crystal	space group	case	functional	result	expt.
H3OCl	R3m	-	SevenNet-0+D3(BJ) (machine-learned potential)	lowest optical phonon at the zone centre (negative if imaginary) 179.6 cm⁻¹	-
Hg1 Nb1 Rh2	I4/mmm, #139	-	HSE12	lowest optical phonon at the zone centre (negative if imaginary) 99.20 cm⁻¹	-
2H-MoTe2	P63/mmc, #194	-0.5% strain applied along the [11-20] axis	rev-vdW-DF2	lowest optical phonon at the zone centre (negative if imaginary) 24.85 cm⁻¹	-
Fe2 Mn1	Cmcm, #63	+1.2% equibiaxial strain in (100)	DFT (PBEsol)	lowest optical phonon at the zone centre (negative if imaginary) 166.1 cm⁻¹	-
As1 Ba2 F2 Sb1 Zn2	P4mm, #99	-	PET-MAD-S 1.6 (machine-learned potential)	lowest optical phonon at the zone centre (negative if imaginary) 63.81 cm⁻¹	-
Cs3 S4 Ta1	I-43m, #217	in the Tl3TaS4 lattice	DFT-LDA	lowest optical phonon at the zone centre (negative if imaginary) 38.59 cm⁻¹	-
Mo3 S4 Se1 Te1	Cm, #8	P = 4 GPa	r2SCAN+D3(BJ)	lowest optical phonon at the zone centre (negative if imaginary) 100.7 cm⁻¹	-
chalcopyrite LiGaSe2	-	-	r2SCAN meta-GGA	lowest optical phonon at the zone centre (negative if imaginary) 76.12 cm⁻¹; mean electronic relative permittivity 5.331; long-wavelength refractive index (mean over directions) 2.309; birefringence (extraordinary less ordinary index) 0.085	-
H2 S1 Sr2	I4/mmm, #139	in the Ba2SH2 lattice	r2SCAN meta-GGA	lowest optical phonon at the zone centre (negative if imaginary) 15.15 cm⁻¹	-
Cd3 Mg1 Se1 Te3	Pmm2, #25	[010] axis strained by +2%, remaining dimensions unchanged	r2SCAN meta-GGA	lowest optical phonon at the zone centre (negative if imaginary) 34.21 cm⁻¹; mean electronic relative permittivity 6.631; long-wavelength refractive index (mean over directions) 2.575	-
RhP	P63/mmc	-	r2SCAN meta-GGA	lowest optical phonon at the zone centre (negative if imaginary) 33.83 cm⁻¹	-
β-Sn	I41/amd	-0.5% uniaxial strain along [001]	GFN1-xTB (tight binding)	lowest optical phonon at the zone centre (negative if imaginary) -58.06 cm⁻¹	-
Ca1 La1 Mg4	Imm2, #44	in the CaLaIn4 lattice	r2SCAN meta-GGA	lowest optical phonon at the zone centre (negative if imaginary) 66.76 cm⁻¹	-
Li1 N1 Te1 Th1	R-3m, #166	-	r2SCAN meta-GGA	lowest optical phonon at the zone centre (negative if imaginary) 68.02 cm⁻¹; mean electronic relative permittivity 6.838; long-wavelength refractive index (mean over directions) 2.615	-
Ag2 As1 Ba2 Sn1	P-6m2, #187	-	MACE-MPA-0 (machine-learned potential)	lowest optical phonon at the zone centre (negative if imaginary) 50.61 cm⁻¹	-
cubic CsYbCl3	-	-	PBEsol+SOC	lowest optical phonon at the zone centre (negative if imaginary) 39.50 cm⁻¹	-
MgCdSnS3	P3m1	-	r2SCAN+D3(BJ)	lowest optical phonon at the zone centre (negative if imaginary) 60.67 cm⁻¹; mean electronic relative permittivity 9.385; long-wavelength refractive index (mean over directions) 3.063	-
Al6 As4 Ga1 N3	C2/m, #12	-	r2SCAN meta-GGA	lowest optical phonon at the zone centre (negative if imaginary) -39.37 cm⁻¹	-
In2 Ti5 W1	I4/mmm, #139	-	DFT (PBEsol)	lowest optical phonon at the zone centre (negative if imaginary) 89.24 cm⁻¹; resistivity from phonons at 300 K (in the basal plane) 61.20 μΩ cm; resistivity from phonons at 300 K (along c) 121.2 μΩ cm; electron-phonon coupling constant λ 0.708; electrons' mean free path at 300 K 1.792 nm	-
Mn1 Pb1 Pd2	Fm-3m, #225	(001) biaxial strain, ε∥ = +2.4%, ε⊥ = 0	DFT (PBEsol)	lowest optical phonon at the zone centre (negative if imaginary) 79.81 cm⁻¹	-
As1 Ba4 Bi1 O8	Cmmm, #65	+0.75% strain applied along the [100] axis	HSE06 hybrid DFT	lowest optical phonon at the zone centre (negative if imaginary) -40.98 cm⁻¹	-
8H-ZnS	-	(11-20) biaxial strain, ε∥ = +1.6%, ε⊥ = 0	r2SCAN meta-GGA	lowest optical phonon at the zone centre (negative if imaginary) 34.03 cm⁻¹; mean electronic relative permittivity 5.422; long-wavelength refractive index (mean over directions) 2.329	unstrained ZnS (F-43m): electronic permittivity = 5.13; unstrained ZnS (cubic, F-43m): refractive index = 2.4 (at 632 nm, 298 K)
Ag3 Pt2 Sr1	P6/mmm, #191	-	SevenNet-l3i5 (machine-learned potential)	lowest optical phonon at the zone centre (negative if imaginary) 31.45 cm⁻¹	-
GaTe	R-3m	+0.75% uniaxial strain along [11-20]	r2SCAN+D3(BJ)	lowest optical phonon at the zone centre (negative if imaginary) 48.49 cm⁻¹	-